Simulation summary

maslovite (BiPtTe), +1% biaxial strain in the (001) plane, other dimensions held / DFT (PBE) / density of states within about 0.4 eV of the Fermi level: 0.467 states/eV per atom / energy relative to the unstrained cell: 3.063 meV/atom / mean in-plane stress, positive in tension: 1.876 GPa
trigonal Sn$_{6}$Cu$_{5}$Au (#164), -0.75% uniaxial strain along [0001] / DFT (PBEsol) / density of states within about 0.4 eV of the Fermi level: 0.321 states/eV per atom / energy relative to the unstrained cell: 0.555 meV/atom / uniaxial stress, positive in tension: -1.080 GPa
monoclinic NiLiP$_{2}$O$_{7}$ (#5) / DFT (PBEsol) / density of states within about 0.4 eV of the Fermi level: 0.251 states/eV per atom / spin polarisation near the Fermi level: 44.79 % / largest spin moment on one atom: 0.824 μB
trigonal Sn$_{2}$SSe$_{2}$Te (#164), on the lattice of Mo2SSe2Te / PBE+D3(BJ) / density of states within about 0.4 eV of the Fermi level: 0.517 states/eV per atom
trigonal Pd$_{5}$Ag$_{9}$ (#156), on the lattice of Ag9In5 / vdW-DF-C09 (remark: doubtful) / density of states within about 0.4 eV of the Fermi level: 0.668 states/eV per atom
In7GaGeSe7 (P3m1) / r²SCAN+rVV10 / density of states within about 0.4 eV of the Fermi level: 0.135 states/eV per atom
orthorhombic Ti$_{3}$CN$_{2}$ (#65) / DFT (PBEsol) / density of states within about 0.4 eV of the Fermi level: 0.340 states/eV per atom
rhombohedral FeMn$_{2}$Te$_{3}$ (#167) / revPBE / density of states within about 0.4 eV of the Fermi level: 1.020 states/eV per atom / spin polarisation near the Fermi level: -37.80 % / largest spin moment on one atom: 3.076 μB
orthorhombic chromium diantimonide (#43), +3% biaxial strain in the (010) plane, other dimensions held / DFT (PBE) / density of states within about 0.4 eV of the Fermi level: 0.344 states/eV per atom / largest spin moment on one atom: 2.795 μB / mean in-plane stress, positive in tension: 4.340 GPa [measured: unstrained CrSb2 (marcasite, Pnnm): ordered moment = 1.94 μB (for Cr, neutron diffraction)]
rhombohedral W$_{3}$Ta$_{4}$ZrC$_{8}$ (#160) / DFT (PBEsol) / density of states within about 0.4 eV of the Fermi level: 0.380 states/eV per atom
orthorhombic Ti$_{2}$TaHfO$_{8}$ (#47), +1% biaxial strain in the (001) plane, other dimensions held / DFT (r2SCAN) / density of states within about 0.4 eV of the Fermi level: 0.362 states/eV per atom / spin polarisation near the Fermi level: 57.67 % / largest spin moment on one atom: 0.497 μB / energy relative to the unstrained cell: 3.960 meV/atom / mean in-plane stress, positive in tension: 5.923 GPa
Re₄SSeTe₆ (P3m1, #156) / DFT (LDA) / density of states within about 0.4 eV of the Fermi level: 0.871 states/eV per atom / largest spin moment on one atom: 0.002 μB